At the DFT (PBEsol) level, SrCdF4 (space group #166) (at 8 GPa) shows a lowest optical phonon at the zone centre (negative if imaginary) of 85.89 cm⁻¹, a mean electronic relative permittivity of 2.582, a long-wavelength refractive index (mean over directions) of 1.607 and a birefringence (extraordinary less ordinary index) of -0.010. At the MACE-MPA-0 (machine-learned potential) level, CuAu-type InGaAs2 shows a lowest optical phonon at the zone centre (negative if imaginary) of 64.98 cm⁻¹. At the DFT (PBEsol) level, BaHgF4 (space group #166) (remark: without LO-TO splitting) shows a highest zone-center phonon frequency of 319 cm-1. At the HSE06@PBE level, InAl3N4 (space group #8) ([010] axis strained uniaxially by -3%) shows a calculated band gap of 3.34 eV. According to DFT (PBEsol), Au2O3 (space group #43) has a longest distance from Au to its first shell of neighbours of 2.063 Å. According to DFT (PBEsol), Sr3MgHF7 (space group #38) has a hole mass (harmonic mean over directions) of 2.767 m_e. According to DFT (PBEsol), Fe3NiO4 (space group #47) (-2% isotropic strain within the (001) plane) has a largest spin moment on one atom of 3.654 μB and a mean in-plane stress, positive in tension of -2.939 GPa. At the WC level, CdP2 (space group #98) shows a calculated smallest direct gap of 1.484 eV. Measurements on CdP2 (P43212) find a band gap of 2.02 eV (single crystal, 293 K). At the SevenNet-0 (machine-learned potential) level, TaC (space group #189) shows a shear modulus (Hill average) of 82.57 GPa, a Young's modulus (Hill average) of 227.5 GPa, an elastic constant C11 of 390.7 GPa, an elastic constant C12 of 273.7 GPa, an elastic constant C13 of 238.9 GPa and an elastic constant C33 of 517.0 GPa. Experiment gives TaC (Fm-3m) a shear modulus of 221 GPa and a Young's modulus of 560 GPa. According to GFN1-xTB (tight binding), W2S3Se (space group #8) (at 3 GPa) has a hole mass (harmonic mean over directions) of 0.530 m_e. According to rev-vdW-DF2, SnSSe (space group #160) has a density of states within about 0.2 eV of the Fermi level of 0.329 states/eV per atom and a mean Fermi velocity of 5.635 10⁵ m/s. According to DFT (PBEsol), MgInAlO4 (space group #160) ([1-100] axis strained uniaxially by +2%) has an energy relative to the unstrained cell of 2.375 meV/atom and a uniaxial stress, positive in tension of 3.411 GPa. At the r2SCAN meta-GGA level, Zr2CP (space group #123) shows a bulk modulus of 174 GPa. According to DFT (PBE), HfVO4 (space group P21) (+1% biaxial strain in the (010) plane) has a net magnetic moment of 0.17 μB/atom. At the DFT-LDA level, wurtzite SiGe (space group P63mc) (+1.2% uniaxial strain along [11-20]) shows a lowest optical phonon at the zone centre (negative if imaginary) of 71.43 cm⁻¹. According to DFT (PBEsol), InGaScAlO6 (space group #146) ([0001] axis strained uniaxially by +0.5%) has a calculated band gap of 3.05 eV.